DFT results

pyrochlore-type In$_2$Si$_2$O$_7$, lead replacing indium (PbIn), 1 in 8 by DD-RSH-CAM (remark: doubtful: a missing or small moment may come from starting with too little spin, or none) => theoretical maximum gap around the Fermi energy 2.126 eV, theoretical energy gap between occupied and unoccupied states 0.000 eV, net spin magnetic moment per cell 0.000 Bohr magnetons, maximum atom-resolved spin moment 0.000 Bohr magnetons
MgO2 (Pa-3), In substituting for Mg, 12.5% In by HSE06 => theoretical maximum gap around the Fermi energy 4.855 eV, theoretical energy gap between occupied and unoccupied states 0.000 eV; vs experiment: MgO2 (Pa-3): optical gap = 4.41 eV (nanostructure, UV-Vis absorption)
Hg2Zn4SeTe5 (P3m1) by HSE03 => theoretical maximum gap around the Fermi energy 0.476 eV, theoretical energy gap between occupied and unoccupied states 0.476 eV
Na$_3$InP$_2$O$_8$ (C2/m) by GW (G₀W₀@r²SCAN) => theoretical maximum gap around the Fermi energy 6.367 eV, theoretical energy gap between occupied and unoccupied states 6.367 eV
InAl3N4 (P21), P substituting for N (site 1 of 4), 1 in 16 by HISS => theoretical maximum gap around the Fermi energy 4.010 eV, theoretical energy gap between occupied and unoccupied states 4.010 eV
CsCuSe4 (P212121) by HSEsol => theoretical maximum gap around the Fermi energy 1.966 eV, theoretical energy gap between occupied and unoccupied states 1.966 eV
Mg2CdZn5O8 (P3m1), neutral Cd-on-Mg antisite (site 2 of 2), 48-atom cell by GW (G₀W₀@PBE) => theoretical maximum gap around the Fermi energy 1.377 eV, theoretical energy gap between occupied and unoccupied states 1.377 eV
stannite Cu$_2$GeS$_4$Zn by DD-r²SCANH => theoretical maximum gap around the Fermi energy 1.710 eV, theoretical energy gap between occupied and unoccupied states 1.710 eV; vs experiment: band gap = 2.25 eV (stannite, 300 K, direct)
Sr8Bi4OF2 (I4/mmm), Se substituting for Bi (14-fold site), 1 in 8 by HSE06 => theoretical maximum gap around the Fermi energy 1.325 eV, theoretical energy gap between occupied and unoccupied states 0.000 eV
InAl$_7$P$_5$As$_3$ (Cm), neutral interstitial copper (Cu$_\text{i}$), 32-atom cell by r²SCAN+D4 => theoretical maximum gap around the Fermi energy 1.547 eV, theoretical energy gap between occupied and unoccupied states 0.000 eV
wurtzite ZnO (P63mc), Na substituting for Zn, 1 in 18 by PBEsol => theoretical maximum gap around the Fermi energy 0.892 eV, theoretical energy gap between occupied and unoccupied states 0.000 eV; vs experiment: undoped ZnO (wurtzite, P63mc): band gap = 3.37 eV (bulk)
CaMgTi$_2$O$_6$ (R3) by HLE17 => theoretical maximum gap around the Fermi energy 3.618 eV, theoretical energy gap between occupied and unoccupied states 3.618 eV